Calculated properties

1. ZrCl4 in P2/c, no. 13, -1.5% uniaxial strain parallel to [010]: MACE-MPA-0+D3(BJ) (machine-learned potential) mean atomic volume 28 Å^3/atom; vs measured: unstrained ZrCl4 (P2/c): volume = 27.82 Å³/atom (diffraction)
2. AlAsS2Se2 in P-4, no. 81, -2% uniaxial strain parallel to [110]: HSE06@PBE calculated band gap 2.0 eV